compound, space group, functional, volume [Å³ per atom], experimental value
SrZnGe, P6̄m2, PBEsol, 24.0, -
potassium cyanamide (K₂CN₂), C2/m, PBEsol, 17.6, -
InGa₅Sb₃Bi₃, Pmm2, PET-MAD-S 1.6 (machine-learned potential), 31.5, -
TiPdGe, P-62m, PET-MAD-S 1.6 (machine-learned potential), 15.5, "volume 15.52 Å³/atom (293 K, diffraction)"